Simulation summary

With DD-r2SCANH, we obtain for InGa7Se6S2 (P3m1, trigonal) (at 1.5 GPa) a calculated smallest direct gap of 2.075 eV.
Calculations on chalcopyrite CuBS2 (-1% uniaxial deformation along [110]) with HSE yield a calculated smallest direct gap of 2.829 eV. Measurements on CuBS2 (I-42d) find an optical gap of 3.61 eV (at an unstated temperature, by diffuse reflectance, on a powder).
With HSE, we obtain for GeSi2 (P-3m1, trigonal) (at 2 GPa) a calculated smallest direct gap of 2.035 eV.
Calculations on magnesium telluride (R3m, rhombohedral) (biaxially strained by +0.5% in the (0001) plane) with HSE yield a calculated smallest direct gap of 3.206 eV. In the lab, unstrained MgTe (F-43m) shows a band gap of 3.5 eV (quoted in the Experimental column of Table 1).
With HISS, we obtain for BaCaGa4O8 (Imm2) (at 10 GPa) a calculated smallest direct gap of 6.132 eV.
Calculations on LaAuS2 (P21/m, monoclinic) (+1.2% uniaxial deformation along [100]) with HSEsol yield a calculated smallest direct gap of 2.231 eV.
Calculations on InAl5As3Sb3 (P3m1) (-1% biaxial strain in the (11-20) plane) with HSE yield a calculated smallest direct gap of 1.050 eV, an energy relative to the unstrained cell of 2.196 meV/atom and a mean in-plane stress, positive in tension of -1.312 GPa.
Calculations on ordered Ga0.25Al0.75N (C2/m, monoclinic) (biaxially strained by -0.5% in the (001) plane) with GLLB-SC yield a calculated smallest direct gap of 5.849 eV. Measurements on Ga0.25Al0.75N (alloy, wurtzite, P63mc) find a band gap of 5.25 eV (film, 300 K, deep-UV photoluminescence).
Calculations on HBr phase III (Cmc21) (at 1 GPa) with HSE06+D3 yield a calculated smallest direct gap of 5.993 eV.
With DFT-LDA, we obtain for Al5C3N (P63mc) a calculated smallest direct gap of 1.541 eV.
Calculations on Li6NO5I (F-43m, cubic) with r2SCAN+D3(BJ)-ATM yield a calculated smallest direct gap of 4.737 eV.
With GW (G0W0@r2SCAN), we obtain for Ag2Pb2S3 (C2/m, monoclinic) (at the lattice parameters of Na2Pb2S3) a calculated smallest direct gap of 1.546 eV.